First-principles data

According to DFT (r2SCAN), CdCN2 (R-3m, rhombohedral) (remark: doubtful) has an orientationally averaged effective hole mass (harmonic average) of 0.844 m₀.
At the OFR2 level, Y2PdPb (P21/m, monoclinic) (remark: doubtful: it includes the strain energy of another functional's geometry) shows an E_form of -0.8 eV/atom.
At the hybrid DFT (HSE06) level, Sc4Ir2CoNi (R-3m, rhombohedral) (1 + 1 superlattice) shows a N(E) within ~0.4 eV of E_F of 0.450 states/eV per atom.
According to DFT (r2SCAN), WNi3 (P4/mmm) has a volume per atom of 12 A^3/atom.
According to DFT-PBEsol, ordered Ta0.5Nb0.5B2 (P6/mmm, hexagonal) (1 + 1 superlattice) (remark: doubtful) has an elastic constant C12 of 142.0 GPa.
In experiments on GeI2 (P-3m1), the band gap is 2.59 eV (optical measurement). At the rev-vdW-DF2 level, 1T-GeI2 shows a calculated E_gap of 1.9 eV.
According to PET-OMAD-S (machine-learned potential), Y2AuPb (P21/m, monoclinic) has a K_0 of 69 GPa.
At the DFT (LDA) level, HfTaMn2 (P4/mmm, tetragonal) (remark: doubtful: it includes the strain energy of another functional's geometry) shows an E_form of -0.2 eV/atom.
According to SevenNet-0+D3(BJ) (machine-learned potential), SrAgBiSe3 (P21/m, monoclinic) has an E_form of -0.9 eV/atom.
According to MS0, Rb2InGaAs2H2 (P3m1) (1 + 1 superlattice) has an electron effective mass m* of 0.08 m₀.
According to DFT (LDA), ordered InSe0.5S0.5 (P4/mmm, tetragonal) (3 + 3 superlattice) has a N(E) within ~0.4 eV of E_F of 0.463 states/eV per atom.
At the DFT-PBEsol level, CeAuSbBi (Pmm2, orthorhombic) shows a calculated E_gap of 0.0 eV.
According to DFT-PBEsol, TaTiCo6 (P4/nmm, tetragonal) (2 + 2 superlattice) has a density ρ of 10.51 g/cm^3, an a-axis length of 3.583 Å and an average nearest-neighbor distance around Ta (CN = 12) of 2.547 Å.
At the DFT (LDA) level, Fe2Co2Al3Si (P4mm, tetragonal) (2 + 2 superlattice) shows a calculated E_gap of 0.0 eV.
According to BLYP, LaPdGa2 (Cmcm, orthorhombic) (remark: doubtful: it includes the strain energy of another functional's geometry) has an E_form of -0.7 eV/atom.
According to optB88-vdW, MoPdCoNiGe2 (P4mm) (1 + 1 superlattice) (remark: doubtful: the average over energy may be far from the value at the Fermi level itself, and can even change the other way) has a N(E) within ~0.4 eV of E_F of 0.882 states/eV per atom.
In the lab, Mo3Ga (Pm-3n) shows a formation enthalpy of -66.4 kJ/mol (powder, high-temperature direct synthesis calorimetry). According to hybrid DFT (HSE06), A15 Mo3Ga has an E_form of -0.2 eV/atom.
At the DFT (r2SCAN) level, Co4Fe2AlGa (P4/mmm) (1 + 1 superlattice) shows a polycrystalline Poisson's ratio ν (Hill average) of 0.264, a polycrystalline longitudinal sound velocity of 6.574 km s⁻¹, an aggregate shear-wave velocity V_S of 3.723 km s⁻¹ and a θ_D from the mean sound velocity of 548.2 K.
According to MACE-MPA-0 (machine-learned potential), Hf4Co2NiPt (Pm, monoclinic) (1 + 1 superlattice) has a θ_D from the mean sound velocity of 243.7 K.
At the PET-MAD-S 1.6 (machine-learned potential) level, ordered Mg0.5Cd0.5At2 (P2221, orthorhombic) (2 + 2 superlattice) (remark: doubtful: it relaxed to a cell whose proportions differ from the given one's by over 8%) shows a volume per atom of 44 A^3/atom.
At the sX-LDA level, an isolated sheet of Pb2Bi2S5 (two layers, turned 180°, S over S) (remark: doubtful: the run may have ended in a false, metastable or unconverged electronic or spin state) shows an E_vac − E_VBM of 6.6 eV.
At the r2SCAN+rVV10 level, ZrSeS (R-3m, rhombohedral) (2 + 2 superlattice) shows a density ρ of 4.568 g/cm^3, a mean NN distance of 2.608 Å, an a-axis length of 3.736 Å, a c-axis length of 36.49 Å, an average nearest-neighbor distance around S (CN = 3) of 2.564 Å and an average nearest-neighbor distance around Se (CN = 3) of 2.697 Å.
At the hybrid DFT (HSE06) level, BaHOBr (P63mc) shows a calculated E_gap of 5.8 eV.
At the WC level, ordered PdPbSe0.5S0.5 (Pc, monoclinic) (2 + 2 superlattice) (remark: doubtful: it includes the strain energy of another functional's geometry) shows an E_form of -0.4 eV/atom.
When CoNi (alloy, Fm-3m) is measured, the ordered moment is 1.8 μB (for Co, neutron diffuse scattering). According to TM, CoNi (P4/nmm, tetragonal) (4 + 4 superlattice) has a N(E) within ~0.4 eV of E_F of 1.111 states/eV per atom, a spin polarisation in the vicinity of the Fermi level of -70.83 % and a largest local spin magnetic moment μ_spin of 1.725 μB.
At the DFT-PBEsol level, CuAgP2N4 (P2221, orthorhombic) (2 + 2 superlattice) (remark: doubtful: two programs disagree under PBEsol) shows an E_form of -0.2 eV/atom.
Experiment gives GaP (F-43m) a volume of 20.24 Å³/atom (diffraction). According to GFN1-xTB (tight binding), GaP (P42/mnm, tetragonal) has a volume per atom of 24 A^3/atom.
At the SCAN level, BaLu2O2 (I4/mmm, tetragonal) shows a N(E) within ~0.4 eV of E_F of 0.457 states/eV per atom.
At the hybrid DFT (HSE06) level, InBiV2O8 (P2/c, monoclinic) (2 + 2 superlattice) shows a calculated E_gap of 2.6 eV.
According to DFT (r2SCAN), FrKAgAuTe2 (P3m1, trigonal) (1 + 1 superlattice) has a K_0 of 28 GPa.
According to WC, beta-MoB2 has a N(E) within ~0.4 eV of E_F of 0.296 states/eV per atom.
According to DFT (r2SCAN), MgCdTe2 (Pmmm) (3 + 3 superlattice) has a N(E) within ~0.4 eV of E_F of 0.279 states/eV per atom.